Compound	Space group	System	experiment	Theory	Remark	Result
rutile-type ZrO2	-	-	ZrO2 (phase not stated): static permittivity 25 (approximate value)	DFT-LDA	-	ε_s 31.9
FeSO4	Cmcm	-	density 3.65 g/cm³ (α, CrVO4 type, powder, X-ray density)	DFT (PBEsol)	-	theoretical density 3.784 g/cc; nearest-neighbor distance averaged over all atoms 1.576 Å; unit cell dimension a 5.376 Å; lattice parameter b 8.015 Å; unit-cell parameter c 6.188 Å; mean S-site bond distance (CN = 2) 1.473 Å
ordered Sn0.25Ge0.375Si0.375	Cm	+1% [100] uniaxial strain	-	DFT (PBEsol)	-	mean atomic volume 24.4 A^3/atom
ScZnRbN2	P-4m2	-	-	DFT (PBE)	-	lowest zone-center optical phonon frequency (negative if imaginary) 51.00 cm^-1; mean clamped-ion dielectric constant 5.226; static refractive index n(0) averaged over directions 2.286
Mg2GeSiN4	P21	+1% isotropic strain within the (010) plane	-	GLLB-SC	-	conduction-band effective mass 0.33 m_e
D022 VAl3	I4/mmm	+3.6% biaxial strain in the (001) plane	unstrained VAl3 (D0_22, I4/mmm): a = 3.78, c = 8.33 Å	DFT (r2SCAN)	-	unit cell dimension a 3.877 Å; unit-cell parameter c 8.121 Å; theoretical density 3.589 g/cc; nearest-neighbor distance averaged over all atoms 2.741 Å; shortest bond length from Al to its first coordination sphere 2.741 Å; longest Al–X distance (X = first-shell neighbor) 2.807 Å
Sn3N4	I-43d	-	-	DFT (PBE)	doubtful: the gap is so narrow that the bands may be inverted	conduction-band effective mass 0.13 m_e
VNb2WO8	Pmmm	-	-	SevenNet-0 (machine-learned potential)	doubtful: it relaxed to a cell whose proportions differ from the given one's by over 8%	mean atomic volume 12.2 A^3/atom
WSeTe	-	isolated sheet, uniaxial strain of +6% parallel to the shortest primitive vector, no Poisson relaxation	-	DFT (PBE)	-	strain energy 26.89 meV per atom; 2D uniaxial stress σ (positive in tension) 4.246 N/m
rock-salt GaTe	-	-	GaTe (monoclinic, C2/m): density 5.44 g/cm³	rev-vdW-DF2	-	theoretical density 6.433 g/cc; nearest-neighbor distance averaged over all atoms 2.942 Å; unit cell dimension a 5.884 Å; minimum pair distance r_min around Ga sites 2.942 Å
1T-HfS2	-	uniaxial strain ∥ [1-100]: +2%, transverse dimensions constant	unstrained HfS2 (P-3m1): electronic permittivity 6.2 (in the basal plane, infrared reflectivity), refractive index 2.49	r2SCAN+D3(BJ)-ATM	-	lowest zone-center optical phonon frequency (negative if imaginary) 149.7 cm^-1; mean clamped-ion dielectric constant 7.200; static refractive index n(0) averaged over directions 2.683
Al6PtGd2Si4	R-3m	-	-	PBE+U	-	largest atomic spin magnetic moment 6.920 Bohr magnetons
Ge2SiN4	I-42d	-	-	DFT (PBE)	-	mean atomic volume 11.0 A^3/atom
Sn3SSe5	R3	+0.75% isotropic strain within the (0001) plane	-	PBE+D3(BJ)	-	conduction-band effective mass 0.28 m_e
WNiO4	P2/c	without spin polarization	WNiO4 (P2/c): a = 4.599, b = 5.664, c = 4.91 Å (powder X-ray diffraction, on the paper's own axes)	DFT (r2SCAN)	-	unit cell dimension a 4.515 Å; lattice parameter b 5.586 Å; unit-cell parameter c 4.898 Å; theoretical density 8.241 g/cc; nearest-neighbor distance averaged over all atoms 1.887 Å
ZnAuNiPd	P4222	-	-	PET-OMat-S (machine-learned potential)	-	ω_max(Γ) of the simulation cell 214.6 cm^-1; E − E(F-43m ordering) 8.736 meV per atom
CaSeO4	Cmcm	-	-	MACE-MPA-0 (machine-learned potential)	-	Voigt–Reuss–Hill shear modulus 26.44 GPa; isotropic Young's modulus in the Voigt–Reuss–Hill (VRH) scheme 68.74 GPa; polycrystalline Poisson's ratio ν (Hill average) 0.300; longitudinal sound velocity v_l (polycrystalline) 5.189 km/s; v_t (polycrystal) 2.773 km/s; Debye temperature derived from elastic moduli 376.1 K
LaLiSb2	P4/nmm	-1.5% isotropic strain within the (001) plane	-	DFT (PBEsol)	doubtful	density of states within about 0.2 eV of the Fermi energy 0.166 states/eV per atom
SnCsI3	P4/mbm	-	a = 8.718, c = 6.191 Å (tetragonal perovskite, 350 K)	DFT (PBE)	-	unit cell dimension a 8.755 Å; unit-cell parameter c 6.392 Å; theoretical density 4.286 g/cc; nearest-neighbor distance averaged over all atoms 3.342 Å
NbInS4	R-3m	external pressure of 20 GPa	-	LAK	doubtful	density of states within about 0.2 eV of the Fermi energy 0.231 states/eV per atom
AlTi6SiC4	P-6m2	+3% biaxial strain in (0001), no Poisson relaxation	-	DFT (PBEsol)	-	strain energy 29.46 meV per atom; mean in-plane stress (negative in compression) 12.29 GPa
AlCdBaSi2	P3m1	-	-	MACE-MPA-0 (machine-learned potential)	-	lowest zone-center optical phonon frequency (negative if imaginary) 66.97 cm^-1
CdPbS2O6	Pm	uniaxial strain ∥ [001]: +3%, transverse dimensions constant	-	DFT-LDA	-	strain energy 3.515 meV per atom; axial stress under uniaxial loading (tensile positive) 2.855 GPa
Pb3Ga	P63/mmc	+2% isotropic strain within the (0001) plane	-	DFT (PBE)	-	unit cell dimension a 6.980 Å; unit-cell parameter c 5.695 Å; theoretical density 9.556 g/cc; nearest-neighbor distance averaged over all atoms 3.444 Å; shortest bond length from Ga to its first coordination sphere 3.470 Å; longest Ga–X distance (X = first-shell neighbor) 3.490 Å
FePd3	Pm-3m	in the Ni3Fe lattice	unstrained FePd3 (ordered AuCu3 type, Pm-3m): ordered moment 2.73 μB (for Fe)	DFT (r2SCAN)	-	density of states within about 0.2 eV of the Fermi energy 0.623 states/eV per atom; average v_F 4.284 10⁵ m/s; spin polarization near the Fermi level -46.11 %; largest atomic spin magnetic moment 3.170 Bohr magnetons
γ-MoC	-	-	-	DFT (PBE)	-	density of states within about 0.2 eV of the Fermi energy 0.216 states/eV per atom; average v_F 5.521 10⁵ m/s
InAlN2	P3m1	-2% biaxial strain in the (0001) plane	-	PBE+D3(BJ)	-	strain energy 10.56 meV per atom; mean in-plane stress (negative in compression) -6.711 GPa
hexagonal close-packed Rh	-	+0.5% [0001] uniaxial strain	-	revPBE	doubtful	average v_F 3.679 10⁵ m/s
V5P4Br4	Cm	+2% isotropic strain within the (001) plane	-	DFT (PBE)	-	mean atomic volume 19.5 A^3/atom
CaSr2F6	Immm	external pressure of 15 GPa	-	DFT (r2SCAN)	doubtful	harmonic average of the effective mass of holes over crystal directions 2.427 m_e
LaCrGe3	P63/mmc	+3% biaxial strain in the (11-20) plane	unstrained LaCrGe3 (hexagonal, P63/mmc): band gap 0 eV (metallic, no gap)	DFT (PBEsol)	-	theoretical band gap E_g 0.00 eV
Ti2LaKO6	P4/mmm	-	-	DFT (PBEsol)	doubtful: it includes the strain energy of another functional's geometry	E − E(Amm2 ordering) 17.96 meV per atom